Q: What does RS-DDH give for ilmenite-type ZnGeO₃?
A: The calculated largest spacing between adjacent energy levels near the Fermi level is 5.138 eV and the calculated occupied-unoccupied gap is 5.138 eV.

Q: What does PBEsol+SOC give for 1T-PtS₂ [P3̄m1, #164]?
A: The calculated largest spacing between adjacent energy levels near the Fermi level is 0.568 eV and the calculated occupied-unoccupied gap is 0.568 eV.
Experimentally, it has a band gap of 0.95 eV (layer-type structure).

Task: estimate the DFT (r2SCAN) result for a P_Se center in a sheet of Sn₃S₄Se₂ (16.7% P).
Answer: calculated largest spacing between adjacent energy levels near the Fermi level 1.014 eV and calculated occupied-unoccupied gap 0.000 eV

Q: What does hybrid DFT (HSE06) give for HfSnPt₂Se₈ [P2/m, #10]?
A: The calculated largest spacing between adjacent energy levels near the Fermi level is 0.820 eV and the calculated occupied-unoccupied gap is 0.820 eV.

Task: estimate the HSE06+D3(BJ) result for Bi₂STeCl₂ [P3m1, #156].
Answer: calculated largest spacing between adjacent energy levels near the Fermi level 1.591 eV and calculated occupied-unoccupied gap 1.591 eV

Q: What does hybrid DFT (HSE06) give for a Rh_Sr center in Sr₂SnO₄ [P4₂/ncm, #138] (1 in 8)?
A: The calculated largest spacing between adjacent energy levels near the Fermi level is 2.331 eV, the calculated occupied-unoccupied gap is 2.331 eV and the total magnetization of the cell is 1 μB.
In the lab, undoped Sr2SnO4 (Cmce) shows an optical gap of 4.6 eV (roughly, at an unstated temperature, by optical absorption).

Task: estimate the M06-SX result for Te substituting for Mg in MgAl2O4 [Cmcm] (1 in 6).
Answer: calculated largest spacing between adjacent energy levels near the Fermi level 3.835 eV and calculated occupied-unoccupied gap 3.835 eV

Task: estimate the r²SCAN0 result for MgCd₇Se₄Te₄ [P3m1, #156].
Answer: calculated largest spacing between adjacent energy levels near the Fermi level 2.012 eV and calculated occupied-unoccupied gap 2.012 eV

Q: What does AM05 give for a neutral Oᵢ center in SrPbSe₂ [R3̄m, #166] (28-atom cell)?
A: The calculated largest spacing between adjacent energy levels near the Fermi level is 1.435 eV and the calculated occupied-unoccupied gap is 1.435 eV.

Task: estimate the hybrid DFT (HSE06) result for a neutral V_As center (site 3 of 3) in In₅Ga₂P₄As₃ [Cm, #8] (42-atom cell).
Answer: calculated largest spacing between adjacent energy levels near the Fermi level 0.241 eV and calculated occupied-unoccupied gap 0.000 eV

Q: What does hybrid DFT (HSE06) give for K₂MgC₂O₆ [R3̄m, #166]?
A: The calculated largest spacing between adjacent energy levels near the Fermi level is 6.238 eV and the calculated occupied-unoccupied gap is 6.238 eV.

Task: estimate the DFT (PBEsol) result for Bi₂Ge₃O₉ [P6₃/m, #176].
Answer: calculated largest spacing between adjacent energy levels near the Fermi level 2.959 eV and calculated occupied-unoccupied gap 2.959 eV